ordered Cs$_{1.5}$Li$_{1.5}$P [R$\bar{3}$m, No. 166]
functional: HSE
remark: without LO-TO splitting
top optical phonon: 524 cm⁻¹

NaPbSb [P4/nmm]
functional: LDA
volume: 32 Å³ per atom

Na$_2$ZrCl$_6$ [R$\bar{3}$, No. 148]
functional: r2SCAN+D3(BJ)
remark: without LO-TO splitting
top optical phonon: 318 cm⁻¹

Sc$_5$CuS$_8$ [F$\bar{4}$3m, No. 216]
functional: r²SCAN
hole mass (harmonic mean over directions): 1.242 m_e

SiSe2 [I-42d], at 6 GPa
functional: HSE
volume: 22 Å³ per atom
expt.: SiSe2 (Ibam) at ambient pressure: volume = 28.28 Å³/atom (diffraction)

Sc$_2$Te$_2$S [C2/c, No. 15]
functional: HSE
energy of formation: -1.6 eV per atom

Mg$_2$GeS$_4$ [Fd$\bar{3}$m, No. 227]
functional: SevenNet-0+D3(BJ) (machine-learned potential)
longitudinal speed of sound in a polycrystal: 6.209 km/s
transverse speed of sound in a polycrystal: 3.120 km/s
elastic Debye temperature: 388.5 K

NbNi2Al [P63/mmc]
functional: OFR2
volume: 13 Å³ per atom

Pd3Bi [Pmmn], on the lattice of Pd3Sn
functional: HSE
density of states within about 0.2 eV of the Fermi level: 0.412 states/eV per atom

InGa3P3As [Amm2], -0.5% uniaxial strain along [001]
functional: MACE-MPA-0+D3(BJ) (machine-learned potential)
energy relative to the unstrained cell: 0.127 meV/atom
uniaxial stress, positive in tension: -0.365 GPa

KCaBr$_3$ [Cmcm, No. 63], -2.25% biaxial (001) strain at constant perpendicular cell length
functional: PET-OMat-S (machine-learned potential)
energy relative to the unstrained cell: 4.435 meV/atom
mean in-plane stress, positive in tension: -0.995 GPa

Ti$_2$Se$_3$ [R$\bar{3}$c, No. 167]
functional: rSCAN
remark: doubtful: it includes the strain energy of another functional's geometry
energy of formation: -1.3 eV per atom